{"compound": "cesium peroxide (010) surface", "space_group": "Immm", "system": "film thickness 9.5 Å", "method": "HSE06@PBE", "E_vac − E_CBM [eV]": 1.03}
{"compound": "α-germanium monosulfide", "system": "2D form, 2 layers thick", "observed": "GeS (Pnma): electron affinity 4.11 eV (photoemission ionisation energy minus band gap)", "method": "rev-vdW-DF2", "E_vac − E_CBM [eV]": 3.70}